Calculated properties

DFT (r2SCAN) run on K4BrCl3 in Imm2 finished: formation energy = -2.13 eV per atom
DFT (r2SCAN) run on tetragonal Cu-Ag-Al compound CuAg2Al in I4/mmm (remark: doubtful) finished: mean Fermi velocity = 12.82 10⁵ m/s
SCAN run on fluorite thorium dioxide, 6 GPa finished: volume = 14.2 Å³ per atom [expt.: ThO2 (Fm-3m) at ambient pressure: volume 14.63 Å³/atom (diffraction)]
DFT-PBEsol run on rhombohedral magnesium cadmium mercury telluride (Mg2Cd2HgTe5) in R3m, biaxially strained by -3.6% in the (0001) plane finished: lowest optical phonon at the zone centre (negative if imaginary) = 15.98 cm⁻¹
DFT (r2SCAN) run on MnSbO2I in P21/m (remark: not the ground state) finished: elastic Debye temperature = 204.8 K
r²SCAN+D3(BJ) run on rhombohedral calcium magnesium tin oxide (CaMgSn2O6) in R3 finished: mean electron effective mass = 0.34 electron masses
DFT (r2SCAN) run on trigonal potassium sodium copper telluride (KNaCu2Te2) in P-3m1 finished: mean lattice thermal conductivity at 300 K = 2.360 W/(m K), lattice thermal conductivity across the c axis at 300 K = 3.174 W/(m K), lattice thermal conductivity along the c axis at 300 K = 0.733 W/(m K), mean lattice thermal conductivity at 300 K with a single isotope of each element = 2.386 W/(m K)
GW (G0W0 from r²SCAN) run on rhombohedral Ga5P4Sb in R3m finished: computed band gap = 0.84 eV
HISS run on tetragonal titanium orthosilicate (TiSiO4) in I41md finished: volume = 8.9 Å³ per atom
hybrid DFT (HSE06) run on tetragonal Hf-Cd-Zn compound HfCdZn in P4/nmm (remark: doubtful: it includes the strain energy of another functional's geometry) finished: formation energy = -0.07 eV per atom
rVV10 run on orthorhombic Ta3NbC2N2 in Pmm2 finished: volume = 11.6 Å³ per atom
PET-OMAD-S (machine-learned potential) run on tetragonal Mg-Zr-Rh compound MgZr2Rh in P4mm, +1.5% uniaxial deformation along [110] (remark: without LO-TO splitting) finished: highest zone-center phonon frequency = 303 cm⁻¹
HSE06+BSE run on K2MgBrClI2 in Immm finished: refractive index at 589 nm with excitons = 1.983
M11-L run on chalcopyrite ZnSiAs2 in I-42d, at 2 GPa finished: computed band gap = 1.82 eV [expt.: ZnSiAs2 (chalcopyrite, I-42d) at ambient pressure: band gap 1.7 eV (300 K, direct)]
HISS run on tetragonal beryllium cadmium telluride (Be4CdTe5) in I-4m2, +1.6% uniaxial deformation along [001] finished: volume = 24.6 Å³ per atom
PET-OMat-S (machine-learned potential) run on monoclinic Sr4Sn2SiGe3 in Cm finished: transverse speed of sound in a polycrystal = 2.160 km/s, elastic Debye temperature = 233.7 K